ZrSe2 (P21/c, #14) by GW (G0W0 from PBE) → computed minimum vertical band gap 1.335 eV [measured: ZrSe2 (P-3m1): smallest direct gap 1.61 eV]